According to HSE06, Na4BaO3 (space group Imm2) has an E_f of -1.46 eV atom⁻¹.

According to r²SCAN, ThOSe (space group P4/nmm) has an E_f of -3.23 eV atom⁻¹.

At the r²SCAN level, EuGa2 (space group P6/mmm) shows a shear modulus of 42.2 GPa and a Young modulus of 100 GPa.

According to r²SCAN, Al2NiOs (space group I4/mmm) has a magnetization M of 0.00 μB/atom.

At the r2SCAN+rVV10 level, NdRbTe2 (space group R-3m) shows a volume of 39.1 Å³/atom. In experiments on it, the volume is 38.70 Å³/atom (diffraction).

According to r²SCAN, Ca2LuRuO6 (space group P21/c) has a max. atomic moment of 1.59 Bohr magnetons, a magnetisation μ_0M of 0.00 T and an E(lowest non-FM order) − E(FM) of -27 meV per magnetic atom.

According to r²SCAN, huntite-type B4CeO12Sc3 has an E_f of -3.28 eV atom⁻¹.

According to r2SCAN+rVV10, YPt2Ge (space group P63/mmc) has a magnetization M of 0.00 μB/atom.